Calculated properties

MgCa₅ (No. 187) by DFT (r2SCAN) => volume 40.1 Å³/atom
GaIn₅As₃PSb₂ (No. 1) by hybrid DFT (HSE06) => volume 29.0 Å³/atom
Si₇C (No. 25) by MEAM (force field) => volume 17.6 Å³/atom
ScLaP (No. 139) by DFT (r2SCAN) => volume 23.7 Å³/atom
Zn2Hg2SeTe3 (P3m1) by Stillinger-Weber (force field) => volume 29.6 Å³/atom
silver indium selenide (No. 12) by PET-OMat-S (machine-learned potential) => volume 28.8 Å³/atom [observed: AgInSe2 (I-42d): volume 27.27 Å³/atom (diffraction)]
PbMg₂SiSb₄ (No. 82) by hybrid DFT (HSE06) => volume 33.0 Å³/atom
Al4P3As (Amm2) by DFT (r2SCAN) => volume 21.1 Å³/atom
Al₃NiCoRu (No. 99), under biaxial strain of +1% in the (110) plane by DFT-PBEsol => volume 12.3 Å³/atom
Mg₂SiS₄ (No. 121) by DFT (LDA) => volume 22.1 Å³/atom
In₆P₅Sb (No. 21) by PET-MAD-S 1.6 (machine-learned potential) => volume 27.1 Å³/atom
CoAs2O6 (P-31m) by hybrid DFT (HSE06) (remark: not the ground state) => volume 9.9 Å³/atom
Ni₂Ir₂WMo₃ (No. 42) by MACE-MPA-0 (machine-learned potential) => volume 14.1 Å³/atom
AlNiAs (No. 216) by SCAN => volume 14.5 Å³/atom
Rb₂CP₂ (No. 12) by DFT (r2SCAN) => volume 32.9 Å³/atom
Cd₃HgMg₂S₃Te₃ (No. 157) by r2SCANh => volume 29.3 Å³/atom
Ga₄InP₂As₃ (No. 160) by GFN1-xTB (tight binding) => volume 23.6 Å³/atom
SnCoCe₃ (No. 221) by PET-OMat-S (machine-learned potential) => volume 27.0 Å³/atom
TaCrSrBaO₆ (No. 216), under 6 GPa by DFT (r2SCAN) (remark: not the ground state) => volume 12.3 Å³/atom
ordered Ge₀.₁₂₅Si₀.₈₇₅ (No. 121), under biaxial strain of +3% in the (001) plane by GFN1-xTB (tight binding) => volume 23.0 Å³/atom
AlPt₄ (No. 87) by hybrid DFT (HSE06) => volume 14.9 Å³/atom
PbHgS₂ (No. 115), under 1.5 GPa by hybrid DFT (HSE06) => volume 29.7 Å³/atom
ordered W₀.₅Mo₀.₅ (No. 67) by EAM (force field) => volume 15.8 Å³/atom
BaCdGa3 (I-4m2) by r2SCAN+rVV10 => volume 23.3 Å³/atom
InPtMg₂Sr (No. 107) by OFR2 => volume 24.1 Å³/atom
Zr₂SSe₂Te (No. 156) by rVV10 => volume 26.5 Å³/atom
magnesium telluride (No. 216) by PET-OMAD-S (machine-learned potential) => volume 33.4 Å³/atom [observed: MgTe (P63mc): volume 32.42 Å³/atom (diffraction)]
MgCd₅S₄Se₂ (No. 25) by DFT-PBEsol => volume 25.4 Å³/atom
β-indium monoselenide, -1% strain applied along the [11-20] axis by rVV10 => volume 30.7 Å³/atom
Pb₃P₄ (No. 215) by DFT-PBEsol => volume 25.7 Å³/atom
ordered AlAs₀.₅Sb₀.₅ (No. 115), -1.5% strain applied along the [110] axis by PBEsol+D3(BJ) => volume 25.1 Å³/atom
yttrium niobate (No. 12) by DFT (r2SCAN) => volume 15.3 Å³/atom [observed: YNbO4 (C2/c): volume 12.36 Å³/atom (diffraction)]